Computed values

* HfOTe (P4/nmm): r²SCAN enthalpy of formation -2.3 eV atom⁻¹
* (105) Tc2SmSi2 surface (I4/mmm): r²SCAN E_vac − EF 3.7 eV
* BeNa2SiSe4 (C2/c): r²SCAN depth of the hole polaron level 1.46 eV, STH binding energy 0.53 eV
* CuLuO2 (R-3m): an estimate of Ce³⁺'s light (r2SCAN+U ΔSCF and a learned potential's force constants, scaled to measurement) predicted energy of the 5d–4f luminescence of Ce³⁺ 2.16 eV
* (101) GaAg3Sc4 surface (P4/mmm): r²SCAN E_vac − EF 3.2 eV
* Sc3Si2 (P6_3mc): r²SCAN volume per atom 19 Å^3/atom
* Ni8Nb (I4/mmm): r²SCAN volume per atom 11 Å^3/atom
* MoAlB MAB phase (Cmcm): r2SCAN+rVV10 volume per atom 12 Å^3/atom; vs measured: volume = 11.61 Å³/atom (diffraction)
* AgAc2LiO4 (P4/mmm): r2SCANh net magnetic moment μ 0.0 μB/atom
* (11-20) AlPO7NH3S surface (P3): r2SCAN+rVV10 surface energy per unit area 0.8 J m-2
* (001) Zn3AsTe2 surface (P1): r2SCAN+rVV10 surface energy per unit area 0.4 J m-2
* Ni4GeO6 (Pmma): a learned potential, on slabs that it relaxed and DFT didn't weighted surface energy ⟨γ⟩ from the Wulff construction (slabs optimised with an ML potential, not with DFT) 0.90 J m-2, fractional contribution of the dominant facet family to the Wulff surface area, using MLFF-relaxed rather than DFT-relaxed slabs 57 %, Wulff shape flatness (MLIP-relaxed slabs, no DFT relaxation) 2.68, elongation of the equilibrium crystal shape from slabs relaxed with a machine-learned potential rather than DFT 1.01, sphericity Ψ of the Wulff construction from slabs optimized with a machine-learned interatomic potential and not with DFT 0.73